First-principles data

Calculations on Fe3Al (Fm-3m) (+1% biaxial strain in the (001) plane) with MEAM (force field) (remark: without LO-TO splitting) yield a highest Γ-point phonon frequency of 341 1/cm. With PBEsol, we obtain for tetragonal BrCl₅MnRb₂ (I4mm) a formation energy of -1.47 eV/atom. With HSE06, we obtain for Hf2TiAl (P4/mmm) (remark: doubtful: it includes the strain energy of another functional's geometry) a formation energy of -0.20 eV/atom. With r2SCAN+SOC, we obtain for tetragonal Pt₄Ti₃ (I4/mmm) (+1.6% uniaxial strain parallel to [100]) an average DOS within approximately ±0.2 eV of the Fermi level of 0.712 states/eV per atom. With PBEsol, we obtain for orthorhombic AlPtY₂ (Amm2) a calculated bandgap of 0.00 eV. With PBEsol+SOC, we obtain for tetragonal DyIrSi₃ (I4mm) (+2% strain along [100], no Poisson relaxation) a net magnetization of 0.90 Bohr magnetons per atom. Calculations on monoclinic AgLuSe₃Sr (C2/m) with PBEsol yield a polycrystalline shear wave velocity of 2.004 km s⁻¹ and a Debye temperature (elastic) of 229.0 K. Calculations on WCu4Al3 (I4/mmm) with r2SCAN yield an average DOS within approximately ±0.2 eV of the Fermi level of 0.309 states/eV per atom. With BEEF-vdW, we obtain for hexagonal AgAl₂Ti (P6̄m2) a volume per atom of 16.7 A^3/atom. Calculations on Ru5Al2 (R-3m) with PBEsol (remark: without LO-TO splitting) yield a highest Γ-point phonon frequency of 341 1/cm. Calculations on rhombohedral ordered Ga₀.₇₅Al₀.₂₅N (R3m) with r2SCAN yield a volume per atom of 11.1 A^3/atom. Calculations on tetragonal AlNaS₂ (I4̄m2) with OFR2 yield a calculated minimum vertical band gap of 3.186 eV. Calculations on tetragonal GeS₅Sr₄ (I4/mmm) with PET-OMAD-S (machine-learned potential) yield an elastic tensor component C44 of 22.67 GPa, a Poisson's ratio (Hill) of 0.252, an isotropic aggregate VP of 5.056 km s⁻¹, a polycrystalline shear wave velocity of 2.913 km s⁻¹ and a Debye temperature (elastic) of 328.0 K. With LDA, we obtain for orthorhombic silver tetrathiophosphate (Pmn2₁) a calculated minimum vertical band gap of 1.301 eV. Experimentally, Ag3PS4 (Pmn21) has a band gap of 2.43 eV (powder, diffuse reflectance). Calculations on chalcopyrite BCuS₂ with r2SCAN+D3(BJ) yield a formation energy of -0.52 eV/atom. With r2SCAN+D3(BJ), we obtain for KBa2BiO5 (Immm) an average high-frequency dielectric constant of 3.925 and a directionally averaged long-wavelength refractive index of 1.981.